[BEEF-vdW] TaMo4S6Se4 (space group P3m1): density of states within about 0.4 eV of the Fermi level = 0.504 states/eV per atom
[HSE06 hybrid DFT] NbCo2 (space group P63/mmc), +0.8% biaxial strain in the (0001) plane: density of states within about 0.4 eV of the Fermi level = 0.512 states/eV per atom, spin polarisation near the Fermi level = -8.59 %, largest spin moment on one atom = 2.050 μB
[DFT (PBEsol)] Ir3WO8 (space group Immm): density of states within about 0.4 eV of the Fermi level = 0.398 states/eV per atom, spin polarisation near the Fermi level = 8.59 %, largest spin moment on one atom = 0.327 μB
[r2SCAN meta-GGA] Ni3AuIn5Sn3 (space group Cm): density of states within about 0.4 eV of the Fermi level = 0.361 states/eV per atom
[BEEF-vdW] BaFeCoP2 (space group I-4m2): density of states within about 0.4 eV of the Fermi level = 0.559 states/eV per atom
[r²SCAN+D3(BJ)] VSnPtSe6 (space group Cm), spins alternating (110) planes: density of states within about 0.4 eV of the Fermi level = 0.454 states/eV per atom, largest spin moment on one atom = 1.624 μB
[r2SCAN meta-GGA] ZrTi2Pd5 (space group P4mm): density of states within about 0.4 eV of the Fermi level = 0.650 states/eV per atom, energy relative to the Imm2 order = 10.03 meV/atom
[DFT (PBEsol)] GdCoPbSi2 (space group Aem2): density of states within about 0.4 eV of the Fermi level = 0.540 states/eV per atom, spin polarisation near the Fermi level = -26.81 %, largest spin moment on one atom = 6.916 μB, energy relative to the I4mm order = -48.34 meV/atom
[SOGGA11] CaMn2P2 (space group I4/mmm), in the ferromagnetic phase: density of states within about 0.4 eV of the Fermi level = 0.856 states/eV per atom, spin polarisation near the Fermi level = -20.00 %, largest spin moment on one atom = 0.913 μB; vs experiment: CaMn2P2 (P-3m1): ordered moment 4.2 μB (single crystal, for Mn, 6 K, single-crystal neutron diffraction)
[vdW-DF] Zr8Co2N (space group C2/m) (remark: doubtful: the average over energy may be far from the value at the Fermi level itself, and can even change the other way): density of states within about 0.4 eV of the Fermi level = 0.949 states/eV per atom
[DFT-LDA] AgTiSnS4 (space group Imma), uniaxial strain ∥ [001]: -1%: density of states within about 0.4 eV of the Fermi level = 0.330 states/eV per atom
[DFT (PBEsol)] Ti6Al3C2N (space group P6_322), under biaxial strain of -0.75% in the (0001) plane: density of states within about 0.4 eV of the Fermi level = 0.411 states/eV per atom, energy relative to the unstrained cell = 1.821 meV/atom, mean in-plane stress, positive in tension = -2.467 GPa